Simulation summary

rock-salt MgS [Fm-3m], at 5 GPa by PET-OMAD-S (machine-learned potential) => compression modulus 107 GPa; vs experiment: MgS (Fm-3m) at ambient pressure: bulk modulus = 78.9 GPa
CuAu-ordered Ga2AsP [P-4m2] by PET-OMAD-S (machine-learned potential) => compression modulus 72 GPa
In2GaN3 [P-3m1] by PBEsol => compression modulus 191 GPa
TaMo3 [#65] by PBEsol => compression modulus 264 GPa
InP (indium(III) phosphide), at 4 GPa by PBEsol => compression modulus 85 GPa; vs experiment: InP (zincblende, F-43m) at ambient pressure: bulk modulus = 71.1 GPa (300 K, derived from measured elastic constants, ultrasonic wave velocity)
GaSb (gallium antimonide), at 2 GPa by PBEsol => compression modulus 61 GPa; vs experiment: GaSb (4-coordinated, F-43m) at ambient pressure: bulk modulus = 56.1 GPa
TiWCuAl [#216] by PBEsol => compression modulus 164 GPa
D022 titanium trialuminide by PBEsol => compression modulus 112 GPa; vs experiment: bulk modulus = 97 GPa (ultrasonic pulse echo)
AlCu [#194] by PBEsol => compression modulus 123 GPa
Au (gold) by r2SCAN => compression modulus 154 GPa; vs experiment: bulk modulus = 173.2 GPa (298 K, isothermal)
InBN2 [#115], +1% biaxial strain in the (110) plane by PBEsol => compression modulus 211 GPa
ZrPtGe [F-43m] by PBEsol => compression modulus 160 GPa
B1 lead(II) telluride by PBEsol => compression modulus 45 GPa; vs experiment: bulk modulus = 45.6 GPa (rock salt, 0 K, ultrasonic wave velocity in single crystal)
Ti2YN [P63/mmc] by PET-OMat-S (machine-learned potential) => compression modulus 85 GPa
Si (silicon), at 8 GPa by PBEsol => compression modulus 126 GPa; vs experiment: Si (Fd-3m) at ambient pressure: bulk modulus = 99.2 GPa
ZnIn2 [#225] by r2SCAN => compression modulus 50 GPa